First-principles data

Ru2Co [P-62m, no. 189]; MACE-MPA-0 (machine-learned potential); volume 12.9 Å3/atom
Nb4Se3S [P-6m2, no. 187], at 10 GPa; HSE12s+SOC; volume 16.1 Å3/atom
SrCaPt2Ge6 [Amm2, no. 38]; HISS; volume 19.9 Å3/atom
Hg4SSe3 [R-3m]; hybrid DFT (HSE06); volume 22.9 Å3/atom
AsS2 [C2, no. 5]; PET-OMat-S+D3(BJ) (machine-learned potential); volume 21.9 Å3/atom
HfSn2S4Se2 [P-3m1]; rVV10; volume 24.5 Å3/atom
In2Ga2AlP5 [R3m, no. 160]; DFT (PBEsol); volume 22.2 Å3/atom
BeZnSeTe [P3m1, no. 156], at 1.5 GPa; PET-OMat-S (machine-learned potential); volume 22.6 Å3/atom
WRu2Zn [P4/mmm, no. 123]; DFT (PBEsol); volume 13.9 Å3/atom
GaAl5P6 [P-4m2], at 1 GPa; GFN1-xTB (tight binding); volume 21.3 Å3/atom
RbF2 [I4/mmm]; WC; volume 18.9 Å3/atom
Sc2RuIn [P4/mmm, no. 123], at 1 GPa; hybrid DFT (HSE06); volume 19.0 Å3/atom [lab value: Sc2RuIn (P4/mmm) at ambient pressure: volume 19.23 Å³/atom (293 K, diffraction)]
A15 Nb3Sn [Pm-3n], -2% uniaxial strain along [111]; DFT (r2SCAN); volume 18.6 Å3/atom [lab value: unstrained Nb3Sn (Pm-3n): volume 18.42 Å³/atom (diffraction)]
3R-WS2 [R3m, no. 160], uniaxial strain ε = -0.8% along [1-100]; rVV10; volume 18.5 Å3/atom [lab value: unstrained WS2 (R3m): volume 17.74 Å³/atom (diffraction)]
In5NP3As [Imm2, no. 44], uniaxial strain ε = -3% along [100]; SevenNet-l3i5 (machine-learned potential); volume 24.1 Å3/atom
ZnHg3Se4 [Amm2, no. 38]; HSE12s; volume 27.7 Å3/atom
Li2BaGeO4 [I-42m, no. 121]; DFT (r2SCAN); volume 13.0 Å3/atom
AgGa2Ge [P4/mmm, no. 123]; DFT (r2SCAN) (remark: doubtful: it relaxed to a cell whose proportions differ from the given one's by over 8%); volume 18.0 Å3/atom
Zr3Pd4P4 [I-42m, no. 121]; MS1; volume 17.2 Å3/atom
K2Ca2BiAs [P4mm, no. 99]; DFT (r2SCAN); volume 37.0 Å3/atom
SrCaGe2Se4 [P2/m, no. 10], -1.2% (001) biaxial strain; WC; volume 25.0 Å3/atom
NbTiN [P31m]; r²SCAN+rVV10; volume 12.8 Å3/atom
Ca2PdAu [Fm-3m, no. 225], +0.5% (110) biaxial strain; PET-OMat-S (machine-learned potential); volume 23.5 Å3/atom
BaWS4 [I41/amd, no. 141]; DFT (PBEsol); volume 31.1 Å3/atom
Cd2HgSeTe2 [Imm2, no. 44]; HISS; volume 32.6 Å3/atom
Ca2Al3 [Fdd2]; r²SCAN+D3(BJ)+SOC; volume 24.0 Å3/atom
Ge3Se2Te [C2/c, no. 15]; DFT (LDA); volume 23.0 Å3/atom
K3Mg2F7 [I4/mmm, no. 139]; r²SCAN+D3(BJ)-ATM; volume 13.7 Å3/atom
Ca2Pt5AuAl4 [Cmmm, no. 65], uniaxial strain ε = -0.75% along [001]; WC; volume 17.9 Å3/atom
CaPtAl [P4/nmm]; hybrid DFT (HSE06); volume 21.3 Å3/atom [lab value: CaPtAl (Pnma): volume 19.82 Å³/atom (293 K, diffraction)]
CrAlH6 [R-3]; BEEF-vdW; volume 9.1 Å3/atom
Co2P2SeS [P21]; HSEsol; volume 13.3 Å3/atom